{"compound": "WTi₄C₂N₃", "space_group": "R3m", "method": "GGA-PBEsol", "crystallographic density Dx [g cm⁻³]": 7.572, "average nearest-neighbor distance [Å]": 2.113, "lattice parameter along the a axis [Å]": 3.004, "unit cell dimension c [Å]": 37.15, "avg. NN distance at the W site (6 neighbors) [Å]": 2.158}
{"compound": "GaPd₂Ti₂Sb", "space_group": "Pmm2", "method": "HSE06 hybrid DFT", "crystallographic density Dx [g cm⁻³]": 7.543, "average nearest-neighbor distance [Å]": 2.610}
{"compound": "lithium niobate-type FeTiO₃", "method": "r2SCAN meta-GGA", "crystallographic density Dx [g cm⁻³]": 4.892, "average nearest-neighbor distance [Å]": 1.929, "lattice parameter along the a axis [Å]": 5.105, "unit cell dimension c [Å]": 13.69, "avg. NN distance at the Fe site (6 neighbors) [Å]": 2.092, "experimental value": "density = 4.9 g/cm³ (wangdaodeite (LiNbO3 type)), a = 5.123, c = 13.76 Å (powder diffraction)"}
{"compound": "Cu₂Cd₂MgO₅", "space_group": "Cm", "method": "GGA-PBEsol", "remark": "not the ground state", "crystallographic density Dx [g cm⁻³]": 6.081, "average nearest-neighbor distance [Å]": 1.998, "lattice parameter along the a axis [Å]": 11.72, "b [Å]": 3.529, "unit cell dimension c [Å]": 8.270, "conventional unit-cell parameter β [°]": 133.3}